Cu1 Se3 Th1 Tl1 (Cmcm, no. 63) was studied in r2SCAN+rVV10, where its volume equals 26.9 A^3/atom. Experimentally, it has a volume of 26.79 Å³/atom (100 K, diffraction).